Q: What does TASK give for NaHgBiF6 (space group P3)?
A: The calculated widest gap near the Fermi level is 4.300 eV and the calculated gap between filled and empty levels is 4.300 eV.

Q: What does HSE06 give for a neutral missing vanadium atom in AgVF6 (space group C2/m, monoclinic) (32-site supercell) (remark: doubtful: the run may have ended in a false, metastable or unconverged electronic or spin state)?
A: The calculated widest gap near the Fermi level is 1.224 eV, the calculated gap between filled and empty levels is 0.355 eV, the net spin moment of the cell is 1 μB and the largest spin moment on one atom is 0.821 μB.

Q: What does r2SCAN give for Na substituting for Sn in SnS2 (space group I41/amd) (1 in 8) (remark: doubtful: the k-mesh, or the interpolation on it, may be too coarse)?
A: The calculated widest gap near the Fermi level is 0.939 eV.
When undoped SnS2 (CdI2 type, P-3m1) is measured, the band gap is 2.22 eV (single crystal, 300 K, indirect, allowed transitions, optical absorption).

Q: What does HSE06 give for a neutral Sb-on-In antisite (next to 3 P and 1 Sb) in In5AlP4Sb2 (space group Pmm2) (24-atom cell)?
A: The calculated widest gap near the Fermi level is 0.335 eV, the calculated gap between filled and empty levels is 0.335 eV, the net spin moment of the cell is 0.000 μB and the largest spin moment on one atom is 0.000 μB.

Q: What does r2SCAN give for Se replacing N (site 2 of 2) in orthorhombic MgSiN2 (x_Se = 6.25%)?
A: The calculated widest gap near the Fermi level is 2.595 eV and the calculated gap between filled and empty levels is 1.016 eV.
As measured, undoped MgSiN2 (wurtzite-type superstructure, orthorhombic, Pna21) has a band gap of 5.6 eV (powder, X-ray absorption and emission spectroscopy).

Q: What does PBEsol give for In substituting for Cd in MgCdHgTe3 (space group P-4m2) (1 in 4)?
A: The calculated widest gap near the Fermi level is 0.406 eV and the calculated gap between filled and empty levels is 0.000 eV.

Task: estimate the HSE06 result for La replacing W in WO3 (space group P4/nmm, tetragonal) (1 out of 8) (remark: doubtful: a hybrid seldom loses a moment, so this one has probably kept a false state from its start).
Answer: calculated widest gap near the Fermi level 1.918 eV, calculated gap between filled and empty levels 0.000 eV, net spin moment of the cell 0.000 μB and largest spin moment on one atom 0.031 μB
As measured, undoped WO3 (phase not stated) has a band gap of 2.8 eV (orthorhombic).

Task: estimate the HSE06 result for Y2ScAlO6 (space group R-3, rhombohedral).
Answer: calculated widest gap near the Fermi level 6.059 eV and calculated gap between filled and empty levels 6.059 eV

Task: estimate the DD-r2SCANH result for As replacing P in SnP2O6F2 (space group P-3, trigonal) (1 out of 6).
Answer: calculated widest gap near the Fermi level 8.845 eV and calculated gap between filled and empty levels 8.845 eV

Task: estimate the HSE06 result for a neutral missing In atom (next to 2 As and 2 P) in In3Ga3P4As2 (space group Pmm2, orthorhombic) (24-site supercell).
Answer: calculated widest gap near the Fermi level 0.438 eV and calculated gap between filled and empty levels 0.000 eV

Q: What does r2SCANh give for S substituting for O in Ni2SiO4 (space group Fd-3m) (1 in 16)?
A: The calculated widest gap near the Fermi level is 2.723 eV, the calculated gap between filled and empty levels is 2.723 eV, the net spin moment of the cell is 16 μB and the largest spin moment on one atom is 1.741 μB.

Task: estimate the optB88-vdW result for a neutral S interstitial in HfZrS4 (space group C2/c) (36-atom cell).
Answer: calculated widest gap near the Fermi level 1.039 eV and calculated gap between filled and empty levels 1.039 eV

Task: estimate the PBEsol result for Sr replacing Rb in Rb2TeO2F4 (space group I4/m, tetragonal) (1 out of 8).
Answer: calculated widest gap near the Fermi level 2.967 eV and calculated gap between filled and empty levels 0.000 eV

Q: What does r2SCAN50 give for Sb substituting for Se in BeSe (space group P4/nmm) (1 in 16) (remark: doubtful: a hybrid seldom loses a moment, so this one has probably kept a false state from its start)?
A: The calculated widest gap near the Fermi level is 3.642 eV, the calculated gap between filled and empty levels is 0.000 eV, the net spin moment of the cell is 0.000 μB and the largest spin moment on one atom is 0.000 μB.
Measurements on undoped BeSe (adamantine, F-43m) find a band gap of 4.3 eV (300 K).

Task: estimate the r2SCANh result for As substituting for Cu in chalcopyrite CuGaTe2 (space group I-42d) (1 in 8).
Answer: calculated widest gap near the Fermi level 1.200 eV and calculated gap between filled and empty levels 1.200 eV
In experiments on undoped CuGaTe2 (chalcopyrite, I-42d), the band gap is 1.23 eV.

Q: What does M06-2X give for Mo replacing S (site 8 of 8) in AsS2 (space group P21, monoclinic) (1 out of 16)?
A: The calculated widest gap near the Fermi level is 3.948 eV and the calculated gap between filled and empty levels is 3.948 eV.